r2SCAN+rVV10 run on Sc2ON (R-3m) finished: net magnetic moment = 0.0 μB per atom
r2SCAN+rVV10 run on AgSb15Si16Te48 (R3) finished: bulk modulus = 25 GPa
DFT-r2SCAN run on calcite-type InBO3 finished: density = 5.49 g/cm³, energy above competing phases = -90 meV/atom, cohesive energy = 5.71 eV/atom
DFT-r2SCAN run on Heusler AlCrFe2, (110)-oriented surface finished: surface energy = 2.2 J/m²
DFT-HSE06 run on Sr3CaTi4O12 (C2) finished: theoretical band gap with spin-orbit coupling = 3.61 eV
DFT-r2SCAN run on FeVZr (Amm2), (101)-oriented surface finished: surface energy = 2.4 J/m²
r2SCAN+rVV10 run on ordered AgTe0.5Se0.5 (Cm) finished: density = 6.75 g/cm³, energy above competing phases = 88 meV/atom, cohesive energy = 2.89 eV/atom, states at Fermi level = 0.17 per eV per atom
DFT (LDA) run on AlTi4C3 (P6_3/mmc) finished: bulk modulus = 193 GPa
DFT-r2SCAN run on Ti8N5 (R-3m), neutral N vacancy, N-rich finished: formation energy = 4.2 eV
r2SCAN+rVV10 run on Zr3Sc2O9 (C2/m), (110)-oriented surface (remark: the crystal distorts in a learned potential) finished: semilocal electron affinity = 3.81 eV, semilocal ionisation energy = 6.24 eV
DFT-HSE06 run on Ca3N2 (C2/m) finished: theoretical band gap = 2.4 eV [experimental value: Ca3N2 (α, anti-bixbyite, Ia-3): band gap = 1.55 eV]
DFT-r2SCAN run on Tc2P3 (C2/m) finished: theoretical band gap = 0.0 eV
DFT-r2SCAN run on Ni4Mo (I4/m) finished: density = 9.72 g/cm³, energy above competing phases = 6 meV/atom, cohesive energy = 4.87 eV/atom, states at Fermi level = 1.06 per eV per atom
DFT-r2SCAN run on V16InLu15O64 (I-4m2) finished: net magnetic moment = 0.0 μB per atom
DFT-r2SCAN run on UK2O4 (I4/mmm), (001)-oriented surface finished: surface energy = 0.2 J/m²
r2SCAN+rVV10 run on CdAs2 (I4_122) finished: density = 5.83 g/cm³, energy above competing phases = -25 meV/atom, cohesive energy = 2.62 eV/atom [experimental value: density = 5.88 g/cm³ (tetragonal)]
r2SCAN+U run on Mn5Li2Si5O16 (P1) (remark: the magnetic order is undecided) finished: net magnetic moment = 0.2 μB per atom
RPBE run on Mg17HgAl11 (Cm), (110) surface finished: adsorption energy of N by RPBE = -0.60 eV
band alignment in G0W0 (on r2SCAN's bands) run on GeSe (Cmcm), (010)-oriented surface (remark: the crystal distorts in a learned potential) finished: ionisation energy by G0W0 = 4.94 eV, electron affinity by G0W0 at the most stable face = 4.20 eV [experimental value: GeSe (Pnma): electron affinity = 4.27 eV (ionisation energy less the band gap); GeSe (orthorhombic (GeS-type, Pnma)): ionisation energy = 5.47 eV (photoemission)]
DFT-r2SCAN run on MnW5B18 (P3m1) finished: largest atomic moment = 1.99 μB, magnetisation = 0.00 T, size of the spin polarisation at Fermi level = 0.00 %, lead of parallel spins over the best other order = -24 meV per magnetic atom
DFT-r2SCAN run on YPdCd2 (Cmcm), (113) surface finished: surface energy = 1.1 J/m²
DFT-r2SCAN run on Sc9Al3O2 (P-3m1) finished: shear modulus = 58 GPa, Young's modulus = 143 GPa
r2SCAN+rVV10 run on InSbS3 (Pnma) finished: density = 4.67 g/cm³, energy above competing phases = -11 meV/atom, cohesive energy = 3.49 eV/atom
DFT-r2SCAN run on Ba4Zr3TiO12 (P4/mmm) finished: shear modulus = 104 GPa, Young's modulus = 258 GPa